Computed values

Compound; Symmetry; experiment; Method; Result
SrIn2Se4; Cccm; -; HSE06; calculated lowest direct bandgap 2.73 eV
Pa2RbCsSe6; #123; -; HSE06; calculated lowest direct bandgap 1.56 eV
BaZrO3; Imma; BaZrO3 (cubic perovskite, Pm-3m): smallest direct gap 4.86 eV (UV-visible transmittance); HSE06; calculated lowest direct bandgap 4.74 eV
2H-SnS2; P-3m1; smallest direct gap 2.88 eV (CdI2 type, single crystal, forbidden direct transitions, optical absorption); HSE06; calculated lowest direct bandgap 2.72 eV
Pb2CuO2Br2; P21/m; -; r²SCAN+rVV10; calculated lowest direct bandgap 1.35 eV
ScTlS2; #194; -; HSE06; "calculated lowest direct bandgap 2.69 eV; ρ_calc 5.59 g/cc"
Cr2RbCsBr6; #9; -; r²SCAN+rVV10; calculated lowest direct bandgap 0.92 eV
SnAg2BaS4; #121; SnAg2BaS4 (orthorhombic, I222): density 5.003 g/cm³ (single crystal, X-ray density); HSE06; "calculated lowest direct bandgap 2.37 eV; ρ_calc 4.91 g/cc"